According to r2SCAN, TiAg2 (Cmcm) (remark: not the ground state) has a cell volume per atom of 17 Å3/atom.
According to HISS, MgCd2Pd3Zn2 (Immm) has a density of states within about 0.4 eV of the Fermi energy of 0.217 states/eV per atom and a formation energy referenced to the Immm phases of Mg3Pd3Zn2 and Cd3Pd3Zn2 of -4.359 meV per atom.
According to PBEsol, ordered Cd0.5Zn0.5S0.25Te0.75 (Pmm2) (remark: without LO-TO splitting) has a highest-frequency Γ mode without LO–TO splitting of 248 1/cm.
According to PET-OMAD-S (machine-learned potential), CdHgSeTe (R3m) (remark: without LO-TO splitting) has a highest-frequency Γ mode without LO–TO splitting of 155 1/cm.
According to PBEsol, PbGe2 (C2/m) has a unit-cell edge length a of 7.567 Å, a cell length b of 13.08 Å, a lattice parameter c of 4.055 Å, a theoretical density of 6.939 g/cm³, a mean nearest-neighbour (NN) spacing of 2.567 Å and an average bond length from Pb to its 4 closest atoms of 2.883 Å.
At the HSE06 level, TaNO (I4_1md) shows a computed energy gap of 2.6 eV. When TaNO (P21/c) is measured, the band gap is 2.5 eV (approximate value).
According to r2SCAN+D3(BJ)-ATM, Ba2LaAsO6 (C2/m) (remark: without LO-TO splitting) has a highest-frequency Γ mode without LO–TO splitting of 745 1/cm.
According to PBEsol, InGeTe2 (R-3m) (+0.5% uniaxial strain along [1-100]) has a density of states within about 0.2 eV of the Fermi energy of 0.415 states/eV per atom, an average v_F of 7.497 10⁵ m/s, a strain energy per atom of 0.099 meV per atom and a σ_uniaxial (tensile > 0) of 0.224 GPa.
According to HISS, VRh (Cmmm) has a cell volume per atom of 13 Å3/atom. Experimentally, VRh (P4/mmm) has a volume of 13.58 Å³/atom (diffraction).
According to PBEsol on HSE06 bands + spin-orbit coupling, AlB2N3 (Imm2) (-1% biaxial strain in the (010) plane) has an isotropically averaged electron mobility μ_e at 300 K of 666.4 cm²/Vs, an average electron mobility in the strained plane at 300 K of 682.6 cm²/Vs, an electron mobility perpendicular to the strained plane at 300 K of 634.1 cm²/Vs, a 300 K hole mobility μ_p, avg. over crystal directions of 164.3 cm²/Vs, an average hole mobility in the strained plane at 300 K of 233.7 cm²/Vs and an out-of-plane hole mobility at 300 K (normal to the strain plane) of 25.69 cm²/Vs.
At the LDA level, BaZnGa2Al (I-4m2) shows a density of states within about 0.2 eV of the Fermi energy of 0.315 states/eV per atom.
According to SOGGA11, Co3CuN (Pm-3m) has a minimum optical phonon frequency ω_min at the Γ point (imaginary modes negative) of 152.7 1/cm.
At the r2SCAN level, Cu4In (I4/m) shows a heat of formation of 0.0 eV per atom.
At the HSE06 level, NbTi3Sb2P2 (P3m1) shows a density of states within about 0.2 eV of the Fermi energy of 0.316 states/eV per atom.
At the r2SCAN level, CdV4GaC2 (P-6m2) shows a theoretical density of 6.828 g/cm³, a mean nearest-neighbour (NN) spacing of 2.208 Å, a unit-cell edge length a of 2.944 Å, a lattice parameter c of 13.28 Å and a mean bond length between the Cd site and its 12 nearest neighbours of 2.945 Å.
At the PBEsol level, LiScAuIn (F-43m) shows a compression modulus of 93 GPa.
At the HSE06 level, NiAs-type IrSn (at 1.5 GPa) shows a density of states within about 0.2 eV of the Fermi energy of 0.286 states/eV per atom and an average v_F of 10.64 10⁵ m/s.
At the HSE06 level, ordered NaSn0.5Ge0.5I3 (R3) (remark: doubtful: this method may have relaxed the cell to another structure than the given one) shows a minimum optical phonon frequency ω_min at the Γ point (imaginary modes negative) of 22.76 1/cm.
According to r2SCAN, CSi2Ge2 (Cm) has a theoretical density of 4.231 g/cm³, a mean nearest-neighbour (NN) spacing of 2.057 Å, a unit-cell edge length a of 12.07 Å, a cell length b of 3.603 Å, a lattice parameter c of 8.845 Å and a conventional unit-cell parameter β of 119.4 degrees.
At the r2SCAN+D4 level, Na2SiSeO6 (R3) (+2.25% biaxial strain in the (11-20) plane) shows a total (electronic + ionic) dielectric constant of 8.
According to HSE06, MgZnO2 (R-3m) (+1.6% uniaxial strain along [0001]) has a computed energy gap of 4.0 eV. In the lab, Mg0.5Zn0.5O (alloy) shows a band gap of 4.5 eV (film).
At the HSE06 level, SnPbGe3Si3 (Pm) (+1.6% biaxial strain in the (001) plane, other dimensions held) shows a computed lowest direct band-gap energy E_dir of 0.175 eV.
According to r2SCAN, CuInTe2 (I-42d) (-3% uniaxial strain along [100], other dimensions held) has a mean nearest-neighbour (NN) spacing of 2.618 Å, a minimum distance from Cu to its nearest neighbors of 2.557 Å and a largest Cu–ligand distance in the first coordination shell of 2.558 Å.
According to PET-OMat-S (machine-learned potential), ordered In0.8Ga0.2As0.6Sb0.4 (R3m) (at 1.5 GPa) (remark: without LO-TO splitting) has a highest-frequency Γ mode without LO–TO splitting of 213 1/cm.
According to r2SCAN+rVV10, HfTi2 (P-62m) (remark: doubtful: it includes the strain energy of another functional's geometry) has a heat of formation of 0.0 eV per atom.
At the PBEsol level, Na3H2At (I4/mmm) (+2% biaxial strain in the (001) plane, other dimensions held) (remark: without LO-TO splitting) shows a highest-frequency Γ mode without LO–TO splitting of 754 1/cm.
At the PET-OMat-S (machine-learned potential) level, InAl4N4As (R3m) shows a heat of formation of -0.7 eV per atom.
According to PET-OMAD-S (machine-learned potential), Mo2SnC (P-6m2) has a compression modulus of 197 GPa.
At the r2SCAN+SOC level, RbGeH2 (C2) shows a cell volume per atom of 25 Å3/atom.
According to r2SCAN, WRh5 (P-62m) has a cell volume per atom of 14 Å3/atom.
According to HSE06, TiIr (Cmmm) (remark: without LO-TO splitting) has a highest-frequency Γ mode without LO–TO splitting of 326 1/cm.
According to BEEF-vdW, CaPd2AsP3 (Imm2) (-1.2% biaxial strain in the (001) plane) has a minimum optical phonon frequency ω_min at the Γ point (imaginary modes negative) of 27.98 1/cm.